Computed values

Crystal & Symmetry & System & Method & V/N [A^3/atom] & observed \\
\hline
orthorhombic ordered Sn0.5Ge0.5O2 & Cmmm & - & r2SCAN & 10.7 & - \\
3R-CuInO2 & - & (0001) biaxial strain, ε = +2.25% & PBE & 14.7 & unstrained CuInO2 (R-3m): volume = 13.60 Å³/atom (diffraction) \\